Computed values

r2SCANh run on In2Te3 (#44) finished: E_f = -0.5 eV per atom [experimental value: In2Te3 (F-43m): formation enthalpy = -45.8 kcal/mol, or -0.397 eV/atom (298 K)]
optB86b-vdW run on Zn2Mo3O8 (#186) finished: lattice constant a = 5.779 Å, lattice parameter c = 9.953 Å [experimental value: a = 5.775, c = 9.915 Å (hexagonal)]
HSE06+D3 run on rock salt BaS (#225) finished: rigidity modulus μ of the isotropic aggregate = 27.5 GPa, effective isotropic Young modulus Y = 69.6 GPa, aggregate Poisson's ratio = 0.263, C11 = 114 GPa, C12 = 16.2 GPa, C13 = 16.2 GPa
BLYP run on In2BP3O12 (#176) finished: E_f = -2.1 eV per atom
BLYP run on delafossite CoPdO2 (#166) finished: C33 = 460 GPa, C44 = 59.5 GPa, C66 = 89.3 GPa
r2SCAN+rVV10 run on La3CuGeSe7 (#173) finished: atomization energy per atom = 4.96 eV per atom
r2SCAN meta-GGA run on Zr2InC MAX phase finished: rigidity modulus μ of the isotropic aggregate = 88.8 GPa, effective isotropic Young modulus Y = 216 GPa, aggregate Poisson's ratio = 0.216, C11 = 264 GPa, C12 = 66.0 GPa, C13 = 62.2 GPa
vdW-DF2 run on Nb3Br8 (#166) (remark: without LO-TO splitting) finished: highest optical phonon frequency at Γ = 274 1/cm [experimental value: highest zone-centre phonon = 310 cm⁻¹ (300 K, polarized Raman scattering)]
DFT-LDA run on Ba5(BO3)3F (#62) finished: E_f = -3.2 eV per atom
B3LYP run on rock salt LaP, on the r2SCAN structure finished: calculated Eg (direct) = 1.03 eV
RPBE run on BeAlSiO4(OH) (#14) finished: rigidity modulus μ of the isotropic aggregate = 87.4 GPa, effective isotropic Young modulus Y = 216 GPa, aggregate Poisson's ratio = 0.236, C11 = 250 GPa, C12 = 71.8 GPa, C13 = 89.2 GPa
r2SCAN-L run on SbSeI (#62) finished: volume = 34 Å³ per atom [experimental value: volume = 31.15 Å³/atom (diffraction)]
AM05 run on MnAl2O4 spinel (remark: in its own antiferromagnetic order) finished: magnetic moment = 0.0 Bohr magnetons per atom
vdW-DF2 run on thenardite-type Cd2SiO4 finished: C33 = 231 GPa, C44 = 20.8 GPa, C66 = 36.3 GPa
SCAN run on rock-salt NaF (Fm-3m) finished: compressional wave velocity vp = 5.89 km s⁻¹, vT = 3.32 km s⁻¹, ΘD = 476 K [experimental value: longitudinal speed of sound = 5.66 km/s (cubic, single crystal, 298 K), transverse speed of sound = 3.34 km/s (rock salt, polycrystal), Debye temperature = 492 K (from elastic constants at 4.2 K)]
MS2 run on rock salt NaBr (#225) finished: zone-centre transverse optical phonon frequency = 140 1/cm [experimental value: zone-centre TO phonon = 133 cm⁻¹ (rock-salt)]
HSEsol run on ZrGeTe4 (#36) finished: calculated Eg (direct) = 0.86 eV
PET-MAD (a learned potential that was trained on r2SCAN), at its own relaxed structure and not DFT's run on otavite (CdCO3) (#167) finished: volume = 11 Å³ per atom [experimental value: volume = 11.39 Å³/atom (diffraction)]
RPBE run on Zn2MoO4(SeO3) (#4) (remark: it relaxed far from the starting structure) finished: lattice constant a = 5.455 Å, cell parameter along the b axis = 9.579 Å, lattice parameter c = 7.977 Å, angle between the a and c axes = 86.24 degrees
r2SCAN+D4 run on Ba4B11O20F (#36) finished: calculated Eg (direct) = 5.64 eV
MS2 run on Sc2Al (#194) finished: volume = 21 Å³ per atom
r2SCAN+D4 run on full-Heusler Co2FeGe finished: lattice constant a = 5.688 Å [experimental value: a = 5.738 Å (Heusler)]
G0W0 from r2SCAN run on Ba3InS4Cl (#140), on the r2SCAN+rVV10 structure finished: calculated Eg (direct) = 4.66 eV
OFR2 run on cubic AlAs finished: E_f = -0.6 eV per atom [experimental value: formation enthalpy = -28 kcal/mol]